Simulation summary

With DFT (PBEsol), we obtain for InTi2Te4 (space group P2/m, No. 10) a polycrystalline shear modulus in the Voigt-Reuss-Hill approximation of 18.32 GPa, a Hill-averaged Young's modulus of 46.01 GPa, a ν_H of 0.255, a longitudinal wave velocity of the polycrystalline aggregate of 3.080 km/s, a transverse elastic wave velocity in the polycrystal of 1.765 km/s and a Debye temperature from elastic constants of 189.8 K.
With hybrid DFT (HSE06), we obtain for HfTi2Zn2Al2 (space group P2/m) a computed E_g of 0.0 eV.
When Ba2BiTaO6 (R-3) is measured, the band gap is 3.2 eV (film, 40 nm, optical absorption). With GW (G0W0 from PBE), we obtain for Ba2BiTaO6 (space group R-3) (-2.4% uniaxial strain along [11-20]) (remark: doubtful: the cells may differ in a second way, such as a distortion that only some of them made, so their differences needn't come from the stated change) a computed direct band gap of 3.349 eV.
Calculations on Mo3Pt3Co2 (space group Pmm2) with MACE-MPA-0 (machine-learned potential) yield a lowest ω_opt(Γ) (< 0 if imaginary) of 52.52 1/cm.
With DFT (r2SCAN), we obtain for MnCo2Al5 (space group I4/mmm) a N(E) within ~0.2 eV of E_F of 0.289 states/eV per atom, a spin polarisation near the Fermi level of 17.30 % and a largest on-site spin moment of 2.758 μB.
With MACE-MPA-0 (machine-learned potential), we obtain for IrLa2CaO6 (space group R-3, No. 148) a polycrystalline shear modulus in the Voigt-Reuss-Hill approximation of 38.73 GPa, a Hill-averaged Young's modulus of 103.4 GPa, a stiffness matrix element C11 of 185.1 GPa, a stiffness matrix element C12 of 88.38 GPa, a stiffness matrix element C13 of 65.49 GPa and a stiffness matrix element C33 of 146.5 GPa.
Calculations on GeF2O3S2 (space group P3121) with r2SCAN+D3(BJ) yield a density of 2.628 g/cm³, an average nearest-neighbor distance of 1.619 Å, a unit-cell parameter a of 6.638 Å, a cell length c of 11.06 Å and a ⟨d_NN⟩ (Ge site, 2-fold coordination) of 1.746 Å.
Calculations on Sr2Au2Bi (space group Cmmm) with HSEsol yield a volume of 28 Å³ per atom.
With TM, we obtain for HfSc5N6 (space group C2/m, No. 12) a N(E) within ~0.4 eV of E_F of 0.124 states/eV per atom.
Calculations on In2AuTi3 (space group P4/mmm, No. 123) with DFT (r2SCAN) yield a density of 8.652 g/cm³, an average nearest-neighbor distance of 2.904 Å, a unit-cell parameter a of 2.974 Å, a cell length c of 12.37 Å and an avg. 1NN shell distance (Ti site) of 3.000 Å.
Calculations on SrSi6 (space group P4/mmm, No. 123) with hybrid DFT (HSE06) (remark: doubtful: it includes the strain energy of another functional's geometry) yield a formation enthalpy of 0.3 eV per atom.
Calculations on C6H10Cl4N4Ni (space group P-1, No. 2) with HSE06+D3 yield a computed E_g of 3.7 eV.
Calculations on AgSc2CSn (space group P4/mmm, No. 123) (cell parameters taken from MgSc2CSn) with BEEF-vdW yield a bulk modulus B of 94 GPa.
Calculations on B1 MgO with rev-vdW-DF2 yield a directional harmonic mean hole mass ⟨1/m_h*⟩⁻¹ of 0.867 m_e.
With hybrid DFT (HSE06), we obtain for GaAlAu2O4 (space group R-3m, No. 166) (cell parameters taken from Ag2AlGaO4) a stiffness matrix element C33 of 488.9 GPa, a stiffness matrix element C44 of 34.41 GPa, a ν_H of 0.329, a longitudinal wave velocity of the polycrystalline aggregate of 5.315 km/s, a transverse elastic wave velocity in the polycrystal of 2.681 km/s and a Debye temperature from elastic constants of 396.1 K.
With hybrid DFT (HSE06), we obtain for N-Nb2O5 (space group C2/m, No. 12) (biaxial ε_∥ = +3%, (100) plane) (remark: doubtful: the result may have an error that comes from the set-up or the analysis) a longest Nb–neighbour distance in the first coordination sphere of 2.370 Å.